(11$\bar{2}$0) 2H-germanium surface, 8.0 Å film, hydrogen-capped by PW91 → E$_{vac}$ − E$_{CBM}$ 3.38 eV
(1 1 0) beta-magnesium silicide surface, 11.2 Å film by HSE06@PBE → E$_{vac}$ − E$_{CBM}$ 3.50 eV
(1 1 0) orthorhombic SnSeS surface (space group Imma), 5.3 Å film by LDA → E$_{vac}$ − E$_{CBM}$ 4.97 eV
orthorhombic zirconium nitride bromide (space group Pmmn), 2D slab, 1 layer by HSE06@PBE → E$_{vac}$ − E$_{CBM}$ 3.90 eV
(1 1 0) pyrite-type zinc diselenide surface, 6.6 Å film by PBE+D3(BJ) → E$_{vac}$ − E$_{CBM}$ 4.27 eV
Te5Se (space group C2), (100) surface, 11.7 Å film by PBE → E$_{vac}$ − E$_{CBM}$ 4.57 eV
rhombohedral WSSe (space group R3m), 2D slab, 2 layers by LDA (remark: doubtful) → E$_{vac}$ − E$_{CBM}$ 4.82 eV
α-germanium monosulfide, 2D slab, 1 layer by rev-vdW-DF2 → E$_{vac}$ − E$_{CBM}$ 3.54 eV; vs measured: GeS (Pnma): electron affinity 4.11 eV (photoemission ionisation energy minus band gap)
(0001) corundum-type indium oxide surface (space group R$\bar{3}$c), 7.4 Å film by PBEsol → E$_{vac}$ − E$_{CBM}$ 5.19 eV; vs measured: In2O3 (Ia-3): electron affinity 4.5 eV
AgCuS (space group Cmcm), (100) surface, 7.8 Å film by r2SCAN → E$_{vac}$ − E$_{CBM}$ 3.93 eV
(11$\bar{2}$0) rhombohedral KO$_{3}$Br surface (space group R3m), 11.8 Å film by PBE+D4 → E$_{vac}$ − E$_{CBM}$ 2.73 eV
ScBiSSeTe, sheet by HSE06 (remark: doubtful) → E$_{vac}$ − E$_{CBM}$ 4.65 eV
BiBr3 (space group P-31m), sheet, 2 layers by vdW-DF-cx → E$_{vac}$ − E$_{CBM}$ 4.38 eV
Si3N4, (0001) film, about 7 Å thick, with P for the outermost N by HSE06@PBE → E$_{vac}$ − E$_{CBM}$ 3.91 eV
InSb, (110) film, about 11 Å thick, with P for the outermost Sb by PBE0@PBE → E$_{vac}$ − E$_{CBM}$ 3.93 eV
hexagonal indium monotelluride (space group P6$_{3}$/mmc), 2D slab, 2 layers by r²SCAN+D3(BJ) → E$_{vac}$ − E$_{CBM}$ 3.95 eV